DFT results

calcite-type FeBO3 in R-3c, +2% uniaxial strain along [0001] by PBEsol => volume 9 Å³/atom; vs experiment: unstrained FeBO3 (R-3c): volume = 8.95 Å³/atom (diffraction)
CSe2 in Pa-3, at 1 GPa by r2SCAN+rVV10 => volume 27 Å³/atom
NiAuAgIn2 in P3m1, -1% uniaxial strain along [11-20] by PET-OMat-S (machine-learned potential) => volume 20 Å³/atom
Na2CdSiSe3Te in Cm, at 0.5 GPa by SevenNet-l3i5 (machine-learned potential) => volume 28 Å³/atom
BaPdAgBiSb in Pma2 by PBEsol => volume 26 Å³/atom
KAgPtF6 in P312, +2% biaxial strain in the (0001) plane by r²SCAN => volume 17 Å³/atom
Co2PtNi in Amm2, -1.5% biaxial strain in the (100) plane by SevenNet-l3i5 (machine-learned potential) => volume 12 Å³/atom
CoNi4 in R-3m, +2.4% uniaxial strain along [0001] by SevenNet-l3i5 (machine-learned potential) => volume 11 Å³/atom
Sn2Ge2SSe3 in I4/mmm, at 4 GPa by SCAN => volume 23 Å³/atom
InTaP2O8 in C2/m by HSE06 => volume 16 Å³/atom
Ti2NbCu12 in I4/m, at 5 GPa by r²SCAN => volume 12 Å³/atom
Fe2CoAlC in P4/mmm by r²SCAN (remark: doubtful) => volume 11 Å³/atom
RbAg2AuS2 in C2/c by PBEsol => volume 27 Å³/atom
LaN2 in Fm-3m by LDA => volume 15 Å³/atom
ZrW2 in P63/mmc by r2SCAN+SOC => volume 19 Å³/atom; vs experiment: ZrW2 (Fd-3m): volume = 18.36 Å³/atom (diffraction)
InGa3Al4N2P6 in Cm by r²SCAN => volume 19 Å³/atom